First-principles data

We ran EAM (force field) on CoPdFe (#44) and found that its lowest q = 0 optical phonon frequency ν_opt (minus sign if imaginary) is 135.5 cm⁻¹. We ran DFT-PBEsol on Mg₃Au₄Al (#139) and found that its lowest q = 0 optical phonon frequency ν_opt (minus sign if imaginary) is 45.43 cm⁻¹. We ran PET-OMat-S (machine-learned potential) on Ge2Sn2STe3 (P4mm) and found that its lowest q = 0 optical phonon frequency ν_opt (minus sign if imaginary) is -88.95 cm⁻¹. We ran DFT (r2SCAN) on BaGe₄O₉ (#150) ((11-20) plane strained biaxially by -0.8%) and found that its lowest q = 0 optical phonon frequency ν_opt (minus sign if imaginary) is 52.15 cm⁻¹, its average electronic part of the relative permittivity is 3.246 and its polarization-averaged long-wavelength refractive index is 1.802. Experiment gives unstrained BaGe4O9 (P321) a refractive index of 1.797 (at 589 nm, in the basal plane, polarizing microscope). When B3Al5As3Bi5 (R3m) is calculated with PET-MAD-S 1.6 (machine-learned potential), the lowest q = 0 optical phonon frequency ν_opt (minus sign if imaginary) is 22.33 cm⁻¹. When MnPt₂Co₃ (#12) is calculated with MACE-MPA-0 (machine-learned potential), the lowest q = 0 optical phonon frequency ν_opt (minus sign if imaginary) is 81.91 cm⁻¹. When CsRbCa₂As₂ (#99) is calculated with PET-OMat-S (machine-learned potential), the lowest q = 0 optical phonon frequency ν_opt (minus sign if imaginary) is 43.46 cm⁻¹. When IrNi3Ge2Si2 (Pm) is calculated with PET-OMat-S (machine-learned potential), the lowest q = 0 optical phonon frequency ν_opt (minus sign if imaginary) is 96.39 cm⁻¹. We ran PET-MAD-S 1.6+D3(BJ) (machine-learned potential) on C₈H₄Cl₂N₂ (#15) (at 8 gigapascals) and found that its lowest q = 0 optical phonon frequency ν_opt (minus sign if imaginary) is 77.28 cm⁻¹. When Ca₃NbAu₄ (#123) is calculated with DFT (r2SCAN), the lowest q = 0 optical phonon frequency ν_opt (minus sign if imaginary) is 34.70 cm⁻¹. When Sr₂TiBiS₆ (#148) is calculated with MACE-MPA-0 (machine-learned potential), the lowest q = 0 optical phonon frequency ν_opt (minus sign if imaginary) is -89.75 cm⁻¹. When W₃Ag₂Ni (#123) is calculated with DFT-PBEsol, the lowest q = 0 optical phonon frequency ν_opt (minus sign if imaginary) is 62.84 cm⁻¹. When Sn3SeTe2 (I4/mmm) (on the lattice of Pb3SeTe2) is calculated with WC, the lowest q = 0 optical phonon frequency ν_opt (minus sign if imaginary) is -67.16 cm⁻¹. We ran HSEsol on Ni₅GaP (#123) and found that its lowest q = 0 optical phonon frequency ν_opt (minus sign if imaginary) is 143.7 cm⁻¹. We ran MACE-MPA-0 (machine-learned potential) on Mn2Co4Pd (R3m) and found that its lowest q = 0 optical phonon frequency ν_opt (minus sign if imaginary) is 53.26 cm⁻¹. We ran EAM (force field) on Co5CuAg6 (Cmmm) and found that its lowest q = 0 optical phonon frequency ν_opt (minus sign if imaginary) is 81.72 cm⁻¹. When Mo2IrO6 (P-3m1) is calculated with hybrid DFT (HSE06) (remark: not the ground state), the lowest q = 0 optical phonon frequency ν_opt (minus sign if imaginary) is 154.8 cm⁻¹. When V₆NiBi₂ (#189) is calculated with PET-OMat-S (machine-learned potential), the lowest q = 0 optical phonon frequency ν_opt (minus sign if imaginary) is 61.64 cm⁻¹. We ran PET-OMat-S (machine-learned potential) on LuPd₅Al₄ (#123) and found that its lowest q = 0 optical phonon frequency ν_opt (minus sign if imaginary) is 50.03 cm⁻¹. We ran DFT-PBEsol on KTlO (#12) (uniaxial [010] strain of -3.6%, laterally clamped) and found that its lowest q = 0 optical phonon frequency ν_opt (minus sign if imaginary) is 52.12 cm⁻¹, its average electronic part of the relative permittivity is 5.296 and its polarization-averaged long-wavelength refractive index is 2.301. We ran rVV10 on CO2 (P42/mnm) (at 4 GPa) and found that its lowest q = 0 optical phonon frequency ν_opt (minus sign if imaginary) is 146.7 cm⁻¹. When niccolite (NiAs) is calculated with CHGNet 0.3.0 (machine-learned potential), the lowest q = 0 optical phonon frequency ν_opt (minus sign if imaginary) is 48.03 cm⁻¹. When La₂YIn₃Se₆ (#12) is calculated with SevenNet-0 (machine-learned potential), the lowest q = 0 optical phonon frequency ν_opt (minus sign if imaginary) is 32.14 cm⁻¹. When SrZn₂PbTe₄ (#10) is calculated with SevenNet-l3i5 (machine-learned potential), the lowest q = 0 optical phonon frequency ν_opt (minus sign if imaginary) is -86.80 cm⁻¹. When UGa2 (P6/mmm) is calculated with DFT (r2SCAN) (remark: doubtful: the cell's symmetry or starting geometry may have kept it from a lower structure), the lowest q = 0 optical phonon frequency ν_opt (minus sign if imaginary) is 118.2 cm⁻¹. We ran DFT (LDA) on YTaN₂O (#99) (remark: doubtful: it relaxed to a cell whose proportions differ from the given one's by over 8%) and found that its lowest q = 0 optical phonon frequency ν_opt (minus sign if imaginary) is 98.22 cm⁻¹. We ran DFT-PBEsol on HfTiNbSn (P4mm) and found that its lowest q = 0 optical phonon frequency ν_opt (minus sign if imaginary) is 126.9 cm⁻¹. We ran DFT-PBEsol on Sr₄CuAuAs₂ (#123) and found that its lowest q = 0 optical phonon frequency ν_opt (minus sign if imaginary) is 48.56 cm⁻¹. We ran SevenNet-0 (machine-learned potential) on TiGaCl6 (R-3) and found that its lowest q = 0 optical phonon frequency ν_opt (minus sign if imaginary) is 34.00 cm⁻¹. We ran DFT-PBEsol on Nb₅Cd (#65) and found that its lowest q = 0 optical phonon frequency ν_opt (minus sign if imaginary) is 95.62 cm⁻¹. We ran DFT-PBEsol on Mg₂Cd₃SSe₄ (#44) and found that its lowest q = 0 optical phonon frequency ν_opt (minus sign if imaginary) is 38.31 cm⁻¹. We ran DFT-PBEsol on PbB₂ZrO₆ (#148) and found that its lowest q = 0 optical phonon frequency ν_opt (minus sign if imaginary) is 79.38 cm⁻¹, its average electronic part of the relative permittivity is 4.322, its polarization-averaged long-wavelength refractive index is 2.079 and its ne − no is -0.118.